HSE06 run on tetragonal Al3B2As5 [I-4m2, tetragonal] finished: computed largest energy gap near the Fermi level = 1.279 eV, computed highest occupied to lowest unoccupied eigenvalue gap = 1.279 eV
GW (G₀W₀@r²SCAN) run on W2Se3Te [P-6m2] finished: computed largest energy gap near the Fermi level = 1.260 eV, computed highest occupied to lowest unoccupied eigenvalue gap = 1.260 eV
DSH run on trigonal ZnCd5Se6 [P3m1, trigonal], neutral Se vacancy (VSe) (site 5 of 6), periodic cell with 36 atoms finished: computed largest energy gap near the Fermi level = 1.892 eV, computed highest occupied to lowest unoccupied eigenvalue gap = 1.892 eV
HSE12s run on K2NiF4-type strontium orthotitanate, Ag atom occupying a Ti lattice site (AgTi), on 1 of 5 sublattice sites (remark: doubtful) finished: computed largest energy gap near the Fermi level = 1.970 eV; vs measured: Sr2TiO4 (I4/mmm): optical gap = 3.46 eV (from a Tauc plot for an indirect gap, at an unstated temperature, by diffuse reflectance, on a powder)
PBEsol run on zinc silicate-II, Bi atom occupying a Zn lattice site (BiZn), on 1 of 8 sublattice sites finished: computed largest energy gap near the Fermi level = 2.753 eV, computed highest occupied to lowest unoccupied eigenvalue gap = 0.000 eV; vs measured: undoped Zn2SiO4 (willemite, R-3): band gap = 5.4 eV
GW (G₀W₀@r²SCAN) run on triclinic Zn2Cd5STe6 [P1, triclinic], neutral S antisite on the Te site (STe) (site 1 of 6), periodic cell with 28 atoms finished: computed largest energy gap near the Fermi level = 1.423 eV, computed highest occupied to lowest unoccupied eigenvalue gap = 1.423 eV
LDA run on triclinic InPS3Se [P1, triclinic] finished: computed largest energy gap near the Fermi level = 1.976 eV, computed highest occupied to lowest unoccupied eigenvalue gap = 1.976 eV
HSE06+D3(BJ) run on orthorhombic ordered AuBr0.5I0.5 [Cmme, orthorhombic], Zn atom occupying an Au lattice site (ZnAu) (6-fold site), on 1 of 16 sublattice sites (remark: doubtful: it relaxed to a cell whose proportions differ from the given one's by over 8%) finished: computed largest energy gap near the Fermi level = 1.287 eV, computed highest occupied to lowest unoccupied eigenvalue gap = 0.000 eV
GW (G₀W₀@r²SCAN) run on Zn3BPO7 [Cm] finished: computed largest energy gap near the Fermi level = 5.914 eV, computed highest occupied to lowest unoccupied eigenvalue gap = 5.914 eV
HLE17 run on trigonal ordered Cs0.5K0.5CdSb [P-3m1, trigonal] finished: computed largest energy gap near the Fermi level = 0.330 eV, computed highest occupied to lowest unoccupied eigenvalue gap = 0.330 eV
HSE06 run on chalcopyrite CdSnP2 [I-42d], Pt substituting for Sn, 1 in 8 finished: computed largest energy gap near the Fermi level = 0.247 eV, computed highest occupied to lowest unoccupied eigenvalue gap = 0.000 eV; vs measured: undoped CdSnP2 (I-42d): band gap = 1.14 eV
HISS run on monoclinic SnGa2CdO6 [C2/c, monoclinic] finished: computed largest energy gap near the Fermi level = 4.248 eV, computed highest occupied to lowest unoccupied eigenvalue gap = 4.248 eV
r2SCAN run on orthorhombic ordered CdS0.5Se0.5 [Pmm2, orthorhombic], neutral S vacancy (VS) (site 2 of 2), periodic cell with 24 atoms finished: computed largest energy gap near the Fermi level = 1.386 eV, computed highest occupied to lowest unoccupied eigenvalue gap = 1.386 eV
HSE06 run on orthorhombic ordered In0.75Ga0.25As0.75Sb0.25 [Amm2, orthorhombic], neutral Ga antisite on the In site (GaIn) (next to 4 As), periodic cell with 32 atoms finished: computed largest energy gap near the Fermi level = 0.247 eV, computed highest occupied to lowest unoccupied eigenvalue gap = 0.247 eV
HSE06 run on orthorhombic LaInO3 [Pnma], Hf substituting for In, 1 in 8 finished: computed largest energy gap near the Fermi level = 4.244 eV, computed highest occupied to lowest unoccupied eigenvalue gap = 0.000 eV
HISS run on monoclinic copper cadmium germanium selenide (Cu2CdGeSe4) [Pc, monoclinic] (remark: doubtful) finished: computed largest energy gap near the Fermi level = 1.326 eV; vs measured: Cu2CdGeSe4 (tetragonal stannite, I-42m): band gap = 1.2 eV (single crystal, 300 K, optical absorption)